First-principles data

Crystal; Symmetry; Functional; Remark; Result; lab value
monoclinic CrH2F2; C2/m; HSE06 hybrid DFT; -; computed E_g (direct) 4.73 eV; -
rhombohedral potassium bismuth uranium selenide K3Bi3USe8; R-3m; HSE06 hybrid DFT; -; computed E_g (direct) 2.23 eV; -
monoclinic PuTiO3Cl; C2/m; r2SCAN meta-GGA; -; "computed E_g (direct) 0.74 eV; computed band-gap energy (incl. SOC) 0.57 eV"; -
monoclinic CsCuPo; C2/m; HSE06 hybrid DFT; -; "computed E_g (direct) 0.92 eV; computed band-gap energy (incl. SOC) 0.60 eV; computed lowest direct energy gap with spin–orbit effects 0.60 eV"; -
monoclinic Pb8O5(PO4)2; C2/m; r2SCAN+rVV10; -; "computed E_g (direct) 2.66 eV; computed band-gap energy (incl. SOC) 2.33 eV"; -
hexagonal barium zinc orthosilicate; P63; HSE06 hybrid DFT; -; "computed E_g (direct) 5.51 eV; computed band-gap energy (incl. SOC) 5.46 eV"; -
ScAlCl6; C2; HSE06 hybrid DFT; -; "computed E_g (direct) 5.34 eV; computed band-gap energy (incl. SOC) 5.20 eV"; -
orthorhombic Na2S·5H2O; Cmcm; HSE06 hybrid DFT; -; "computed E_g (direct) 4.75 eV; computed band-gap energy (incl. SOC) 4.75 eV"; -
MgB9N; R-3m; HSE06 hybrid DFT; -; "computed E_g (direct) 2.43 eV; computed band-gap energy (incl. SOC) 2.37 eV"; -
SmMoO4F; P21/c; HSE06 hybrid DFT; 4f levels left out; computed E_g (direct) 5.44 eV; -
tetragonal ordered Mg0.5Cd0.5InCl3; P4mm; HSE06 hybrid DFT; -; "computed E_g (direct) 3.71 eV; computed band-gap energy (incl. SOC) 3.43 eV"; -
orthorhombic SrLuCuSe2S; Cmcm; HSE06 hybrid DFT; -; "computed E_g (direct) 2.34 eV; computed band-gap energy (incl. SOC) 1.94 eV"; -
monoclinic C8H6N2S6; P21/c; HSE06 hybrid DFT; -; "computed E_g (direct) 1.31 eV; computed band-gap energy (incl. SOC) 1.05 eV"; -
tetragonal lanthanum sulfide La10S19; P42/n; HSE06 hybrid DFT; -; "computed E_g (direct) 1.39 eV; computed band-gap energy (incl. SOC) 1.39 eV"; -
rhombohedral silver bismuth selenide; R-3m; HSE06 hybrid DFT; -; "computed E_g (direct) 2.19 eV; computed band-gap energy (incl. SOC) 1.10 eV; computed lowest direct energy gap with spin–orbit effects 1.63 eV"; AgBiSe2 (P-3m1): band gap 0.6 eV (at an unstated temperature)
Rb2NpSe3; C2/m; HSE06 hybrid DFT; -; computed E_g (direct) 2.26 eV; -